Calculated properties

Task: estimate the SevenNet-0 (machine-learned potential) result for LaScO₂Se (Cmcm).
Answer: volume 18 Å³ per atom

Q: What does DFT-HSE06 give for Nb8SnAu3C4 (Imm2)?
A: The volume is 15 Å³ per atom.

Q: What does r2SCAN+rVV10 give for Ni₃AuSn₆ (R-3m)?
A: The volume is 20 Å³ per atom.

Q: What does DFT-r2SCAN give for LiTiPtAl (P4/nmm)?
A: The volume is 15 Å³ per atom.

Task: estimate the DFT-HSE06 result for KGeH₃ (P2₁/m).
Answer: volume 17 Å³ per atom

Q: What does DFT-PBEsol give for CdSe (C2)?
A: The volume is 25 Å³ per atom.
In experiments on CdSe (P63mc), the volume is 28.05 Å³/atom (diffraction).

Q: What does DFT-HSE06 give for Pt₅In₂Ga (Pbam)?
A: The volume is 16 Å³ per atom.

Task: estimate the r2SCAN+rVV10 result for Ag₂TaNbO₆ (P4/mmm).
Answer: volume 12 Å³ per atom

Q: What does r2SCAN+SOC give for SrPdIn₄ (Cmcm)?
A: The volume is 25 Å³ per atom.

Task: estimate the DFT-PBEsol result for Cs₃AuO (P6₃/mmc).
Answer: volume 36 Å³ per atom
Measurements on Cs3AuO (P63/mmc) find a volume of 37.49 Å³/atom (diffraction).

Q: What does DFT-HSE06 give for Cd₄SeSTe₂ (I-4)?
A: The volume is 31 Å³ per atom.

Task: estimate the DFT-PBEsol result for TiVC₂ (P6₃/mmc).
Answer: volume 9 Å³ per atom

Task: estimate the MACE-MPA-0 (machine-learned potential) result for HfSn₃O₈ (P2).
Answer: volume 12 Å³ per atom

Task: estimate the DFT-HSE06 result for SnGe₄Se₂Te₃ (R3m).
Answer: volume 27 Å³ per atom

Task: estimate the DFT-r2SCAN result for RuCd₆ (Fm-3m).
Answer: volume 21 Å³ per atom

Q: What does PET-OMat-S+D3(BJ) (machine-learned potential) give for TeAsCl (P63mc)?
A: The volume is 26 Å³ per atom.

Task: estimate the DFT-PBEsol result for Ga₃Al₂PSb₄ (R3m).
Answer: volume 27 Å³ per atom

Task: estimate the DFT-r2SCAN result for Ba₄AgIn (P4/mmm).
Answer: volume 46 Å³ per atom

Q: What does WC give for AgGa₂AsSeS (C222₁)?
A: The volume is 23 Å³ per atom.

Q: What does HISS give for In₈GaSi (P1)?
A: The volume is 25 Å³ per atom.

Task: estimate the DFT-r2SCAN result for TiPd₂In (P6₃/mmc).
Answer: volume 17 Å³ per atom

Q: What does DFT-PBEsol give for CaPdP (Amm2)?
A: The volume is 19 Å³ per atom.

Task: estimate the PET-OMat-S (machine-learned potential) result for Sc₄SnBiN₂ (P-6m2).
Answer: volume 18 Å³ per atom

Task: estimate the r2SCAN+D3(BJ) result for LaIBr (P2₁/m).
Answer: volume 37 Å³ per atom